G0W0 from r²SCAN run on RbInS₂ (C2/c) finished: least direct gap by G0W0 from r2SCAN = 3.95 eV, excess of the least direct gap over the band gap by G0W0 from r2SCAN = 0.00 eV
G0W0 from r²SCAN run on HgGa₂Si₆Se₂ (P3̄m1), start: r²SCAN finished: least direct gap by G0W0 from r2SCAN = 1.85 eV, excess of the least direct gap over the band gap by G0W0 from r2SCAN = 0.16 eV
G0W0 from r²SCAN run on CsLiBe2I6 (P1) finished: least direct gap by G0W0 from r2SCAN = 6.36 eV, excess of the least direct gap over the band gap by G0W0 from r2SCAN = 0.15 eV
G0W0 from r²SCAN run on HgGe₂Si₂O₇ (P1̄), start: r²SCAN finished: least direct gap by G0W0 from r2SCAN = 5.71 eV, excess of the least direct gap over the band gap by G0W0 from r2SCAN = 0.15 eV
G0W0 from r²SCAN run on Mg2CdTe3 (P3m1), start: r²SCAN finished: least direct gap by G0W0 from r2SCAN = 2.88 eV, excess of the least direct gap over the band gap by G0W0 from r2SCAN = 0.00 eV
G0W0 from r²SCAN run on MgO, start: r²SCAN finished: least direct gap by G0W0 from r2SCAN = 8.27 eV, excess of the least direct gap over the band gap by G0W0 from r2SCAN = 0.00 eV; vs measured: band gap = 7.5 eV (rocksalt, approximate value)
G0W0 from r²SCAN run on BeP₂ (Pna2₁), start: r²SCAN finished: least direct gap by G0W0 from r2SCAN = 2.73 eV, excess of the least direct gap over the band gap by G0W0 from r2SCAN = 0.48 eV
G0W0 from r²SCAN run on SiP (P4₂/m) finished: least direct gap by G0W0 from r2SCAN = 1.62 eV, excess of the least direct gap over the band gap by G0W0 from r2SCAN = 0.48 eV; vs measured: SiP (Cmc21): band gap = 1.71 eV
G0W0 from r²SCAN run on ZnGa₂GeAs₄ (I4̄2m), start: r²SCAN finished: least direct gap by G0W0 from r2SCAN = 1.20 eV, excess of the least direct gap over the band gap by G0W0 from r2SCAN = 0.00 eV
G0W0 from r²SCAN run on ScAlCO (R-3m), start: r²SCAN finished: least direct gap by G0W0 from r2SCAN = 2.85 eV, excess of the least direct gap over the band gap by G0W0 from r2SCAN = 1.32 eV
G0W0 from r²SCAN run on Cs₂SnO₃ (Cmcm) finished: least direct gap by G0W0 from r2SCAN = 4.95 eV, excess of the least direct gap over the band gap by G0W0 from r2SCAN = 0.00 eV
G0W0 from r²SCAN run on ordered In₀.₅Al₀.₅Sb (I4̄2d), start: r²SCAN finished: least direct gap by G0W0 from r2SCAN = 1.40 eV, excess of the least direct gap over the band gap by G0W0 from r2SCAN = 0.00 eV
G0W0 from r²SCAN run on KGaTe2 (I4/mcm) finished: least direct gap by G0W0 from r2SCAN = 2.11 eV, excess of the least direct gap over the band gap by G0W0 from r2SCAN = 0.26 eV
G0W0 from r²SCAN run on GaAlN2 (I-42d), start: r²SCAN finished: least direct gap by G0W0 from r2SCAN = 4.72 eV, excess of the least direct gap over the band gap by G0W0 from r2SCAN = 0.00 eV
G0W0 from r²SCAN run on Rb₄SnO₄ (P2₁/c), start: r²SCAN finished: least direct gap by G0W0 from r2SCAN = 4.82 eV, excess of the least direct gap over the band gap by G0W0 from r2SCAN = 0.05 eV
G0W0 from r²SCAN run on HgBeTe₂ (I4̄2d), start: r²SCAN finished: least direct gap by G0W0 from r2SCAN = 2.14 eV, excess of the least direct gap over the band gap by G0W0 from r2SCAN = 0.00 eV
G0W0 from r²SCAN run on CsDyCdSe₃ (Cmcm), start: r²SCAN (remark: 4f levels left out) finished: least direct gap by G0W0 from r2SCAN = 3.70 eV, excess of the least direct gap over the band gap by G0W0 from r2SCAN = 0.00 eV; vs measured: band gap = 2.57 eV (single crystal, (010) face)
G0W0 from r²SCAN run on Li₆Zn₂In₄Ga₈Se₁₂S₅ (P3m1), start: r²SCAN finished: least direct gap by G0W0 from r2SCAN = 1.85 eV, excess of the least direct gap over the band gap by G0W0 from r2SCAN = 0.00 eV
G0W0 from r²SCAN run on K₂Ge₂TaNbO₁₀ (Pna2₁), start: r²SCAN finished: least direct gap by G0W0 from r2SCAN = 5.97 eV, excess of the least direct gap over the band gap by G0W0 from r2SCAN = 0.04 eV
G0W0 from r²SCAN run on Li₆BP(PO₄)₂ (Imm2), start: r²SCAN finished: least direct gap by G0W0 from r2SCAN = 1.66 eV, excess of the least direct gap over the band gap by G0W0 from r2SCAN = 0.00 eV
G0W0 from r²SCAN run on AlN (P6₁22) finished: least direct gap by G0W0 from r2SCAN = 2.54 eV, excess of the least direct gap over the band gap by G0W0 from r2SCAN = 0.00 eV; vs measured: AlN (F-43m): smallest direct gap = 5.93 eV (film, spectroscopic ellipsometry)
G0W0 from r²SCAN run on calcium-ferrite-type CaGa2O4 (Pnma) finished: least direct gap by G0W0 from r2SCAN = 5.83 eV, excess of the least direct gap over the band gap by G0W0 from r2SCAN = 0.14 eV
G0W0 from r²SCAN run on Pa₃Rh₃Sb₄ (I4̄3d), start: r²SCAN finished: least direct gap by G0W0 from r2SCAN = 1.06 eV, excess of the least direct gap over the band gap by G0W0 from r2SCAN = 0.22 eV